DFT results

1T-HfS2 (P-3m1), +1.5% biaxial strain in the (0001) plane | PBE+D3(BJ) | minimum optical phonon frequency ω_min at the Γ point (imaginary modes negative) 148.1 cm^-1 | average ε∞ 8.632 | zero-frequency electronic refractive index (directional average) 2.938 [expt.: unstrained HfS2 (P-3m1): electronic permittivity 6.3 (in the basal plane, FTIR micro-reflectance), refractive index 2.49]
Ti3W9Al4 (C2) | MACE-MPA-0 (machine-learned potential) | mean atomic volume 15.6 A^3/atom
Zn2PdAl (F-43m) | PET-MAD-S 1.6 (machine-learned potential) | minimum optical phonon frequency ω_min at the Γ point (imaginary modes negative) 99.34 cm^-1
Zr3Si3N8 (P-6) | PBE (remark: doubtful: it includes the strain energy of another functional's geometry) | E_form -1.11 eV atom⁻¹
monoclinic lanthanum yttriate (Cm, no. 8) | r2SCAN | lattice constant a 14.41 Å | unit-cell parameter b 3.623 Å | c-axis lattice parameter 8.888 Å | ρ 6.017 g/cm3 | nearest-neighbor distance averaged over all atoms 2.302 Å | lattice angle β of the conventional cell 100.2 degrees
orthorhombic Sn4GeSi3 (Pmm2, no. 25), (010) plane strained biaxially by +2.4% | GFN1-xTB (tight binding) | mean atomic volume 28.1 A^3/atom
monoclinic SnVSe4 (P2/m, no. 10), -1.5% axial strain in the [010] direction | rVV10 (remark: doubtful) | E(ε) − E(0) 0.686 meV atom⁻¹
tetragonal tantalum dioxide fluoride (P4_2/mmc, no. 131), biaxially strained by -2.4% in the (100) plane, cell otherwise fixed | PBEsol | E(ε) − E(0) 35.38 meV atom⁻¹ | mean biaxial stress (tension positive) -16.20 GPa
AsSbSeTe2 (Imm2) | PBE | mean atomic volume 28.1 A^3/atom
orthorhombic Zr3HfS8 (Pmmm, no. 47) | MACE-MPA-0 (machine-learned potential) (remark: without LO-TO splitting) | highest optical phonon frequency at Γ 291 cm^-1
monoclinic YGaIn2N4 (Pm, no. 6), pressure: 1.5 GPa | optB88-vdW | electron effective mass 0.12 m₀
monoclinic Pt2SnZrS8 (C2/m, no. 12) | PBE | directionally averaged hole effective mass (harmonic mean) 0.882 m₀